First-principles data

Task: estimate the DD-RSH-CAM with spin-orbit coupling result for Al2Se3 in Cc, monoclinic.
Answer: calculated DD-RSH-CAM E_g(min. direct) − E_g(fundamental) 0.00 eV

Task: estimate the r2SCAN+rVV10 result for the (2 0 1) face of RuTeSe in P213, cubic.
Answer: surface energy σ 1.49 J/m²

As measured, SnNa2Se3 (monoclinic) has a density of 3.92 g/cm³ (experimental density).
Task: estimate the r²SCAN result for SnNa2Se3 in P21/c, monoclinic.
Answer: density 3.91 g/cm³, signed distance to the hull of all other phases (positive above) 11 meV per atom and cohesive energy E_c 3.10 eV per atom

Task: estimate the r²SCAN result for Mo4Lu2O15 in P21/c, monoclinic.
Answer: compression modulus 51 GPa

Q: What does r2SCAN, without spin-orbit coupling, over all directions give for Y2Ba3O6 in I4/mmm, tetragonal?
A: The electron band mass is 1.31 m_0.

In the lab, Co2B (I4/mcm) shows an ordered moment of 0.8 μB (tetragonal CuAl2-type, for Co).
Task: estimate the r²SCAN result for Co2B in I4/mcm, tetragonal.
Answer: largest atomic magnetic moment 1.43 μ_B, absolute value of the spin polarization at E_F 46 % and energy advantage of parallel spin alignment over the best alternative arrangement 46 meV per magnetic atom

Q: What does a hydrogen-like model (on r2SCAN+rVV10's band mass) give for the point defect V_Bi in BiSb7Te12 in C2/m, monoclinic (remark: a hydrogen-like estimate)?
A: The E_A − E_VBM of the defect (HSE06) is 0.00 eV and the distance of the deepest charge transition level from the closer band edge, calculated with HSE06 is 0.01 eV.

Q: What does HSE give for AlInSe3 in P61, hexagonal?
A: The calculated smallest direct gap is 2.72 eV and the calculated band-gap energy (incl. SOC) is 2.58 eV.

Task: estimate the r²SCAN result for CsBC2F8 in P21/m, monoclinic.
Answer: net spin moment 0.00 μB per atom

Q: What does r²SCAN give for LuNi in Pnma?
A: The calculated band gap E_g is 0.00 eV.

Q: What does the study of a defect (r2SCAN, against HSE06's band edges) give for the point defect Ti_Ge in SnMg2GeP4 in I-4, tetragonal?
A: The defect formation energy E_f (E_F at midgap, most favorable chemical potentials) is 1.41 eV and the formation energy of the defect on its preferred site (Fermi level at midgap, most favourable chemical potentials) is 1.41 eV.

Q: What does r²SCAN give for the point defect S_i in Be3Nb2Si in Fmmm, orthorhombic?
A: The S binding energy (one added atom) is -2.00 eV, the ΔV_rel(S_i) is 16.3 Å³ and the net cell magnetic moment change ΔM for one added S atom is 0.00 μ_B.

Task: estimate the r²SCAN result for IrScGe in Pnma, orthorhombic.
Answer: density 10.30 g/cm³, signed distance to the hull of all other phases (positive above) -68 meV per atom, cohesive energy E_c 6.05 eV per atom and density of states at the Fermi energy 0.24 per eV per atom

Q: What does r²SCAN give for Ti3AuO in Pm-3m?
A: The net spin moment is 0.38 μB per atom.

Q: What does r²SCAN give for YAg6Zn6 in Immm (remark: −1.03 eV and −0.48 eV on other faces)?
A: The E_ads of H2O (r2SCAN) is -0.97 eV.

Task: estimate the r²SCAN result for interstitial O in Ti3N2 in R-3c.
Answer: net cell magnetic moment change ΔM for one added O atom 0.00 μ_B

Q: What does r2SCAN, against HSE06's band edges give for the point defect Na_i in X2-Sc2SiO5?
A: The defect donor level below the conduction band edge is 0.90 eV and the trap depth of the deepest defect level, relative to the nearest band edge is 0.90 eV.

Task: estimate the r²SCAN result for Ni2V2NbTa in Amm2, orthorhombic.
Answer: density 9.90 g/cm³, signed distance to the hull of all other phases (positive above) 16 meV per atom, cohesive energy E_c 5.70 eV per atom and density of states at the Fermi energy 0.85 per eV per atom

Task: estimate the r2SCAN+rVV10 result for Bi2Ba4O in I4mm, tetragonal.
Answer: density 6.28 g/cm³, signed distance to the hull of all other phases (positive above) -60 meV per atom and cohesive energy E_c 4.12 eV per atom

Task: estimate the derived from a search for surface states (r2SCAN) result for kesterite ZnAg2GeS4 in I-4, tetragonal (remark: may differ on a face or cut of like energy; a learned potential puts a cut that couldn't be used 0.11 J/m² lower).
Answer: surface-to-bulk band gap ratio (semilocal DFT) 75 %

Task: estimate the r²SCAN result for Cr3GaMg2S8 in R-3m, rhombohedral.
Answer: density 3.31 g/cm³, signed distance to the hull of all other phases (positive above) 28 meV per atom and cohesive energy E_c 4.05 eV per atom

Task: estimate the r²SCAN result for the (1 5 1) face of Ir5Fe in Cmmm, orthorhombic.
Answer: surface energy σ 2.74 J/m²

Q: What does r2SCAN+rVV10 give for Rb2N3Br in P4/mbm, tetragonal?
A: The average volume per atom is 23.2 Å³/atom.

Q: What does r2SCAN+rVV10 give for AlMg2CuSe4 in Pmn21, orthorhombic?
A: The G is 21 GPa and the elastic modulus (E) is 56 GPa.

Task: estimate the r2SCAN+rVV10 result for Cu3TbTe3 in R-3, rhombohedral.
Answer: compression modulus 57 GPa

Experiment gives PdAs2 (Pa-3) a density of 7.935 g/cm³ (pyrite, 298 K).
Task: estimate the r2SCAN+rVV10 result for PdAs2 in Pa-3.
Answer: density 7.86 g/cm³, signed distance to the hull of all other phases (positive above) -111 meV per atom, cohesive energy E_c 3.88 eV per atom and density of states at the Fermi energy 0.14 per eV per atom

Task: estimate the r2SCAN+rVV10 result for SnCdAg2Te4 in I-42m, tetragonal.
Answer: average volume per atom 33.4 Å³/atom

Task: estimate the HSE result for Ca23Ge4SbO32 in Amm2.
Answer: formation enthalpy -2.66 eV per atom

Q: What does r²SCAN give for the (2 1 1) face of Cs16IF15 in Fm-3m, cubic (remark: perhaps lowered by a distortion)?
A: The surface energy σ is 0.11 J/m².

Task: estimate the r²SCAN result for BiMo6Se8 in R-3.
Answer: density 7.41 g/cm³, signed distance to the hull of all other phases (positive above) 50 meV per atom, cohesive energy E_c 4.30 eV per atom and density of states at the Fermi energy 0.47 per eV per atom

When Al2BaO4 (P63) is measured, the volume is 14.95 Å³/atom (diffraction).
Task: estimate the r²SCAN result for hexagonal Al2BaO4 in P63, hexagonal.
Answer: average volume per atom 14.9 Å³/atom

Q: What does r²SCAN give for ZrLaSb in I4/mmm, tetragonal?
A: The density is 6.88 g/cm³, the signed distance to the hull of all other phases (positive above) is 71 meV per atom, the cohesive energy E_c is 5.01 eV per atom and the density of states at the Fermi energy is 0.78 per eV per atom.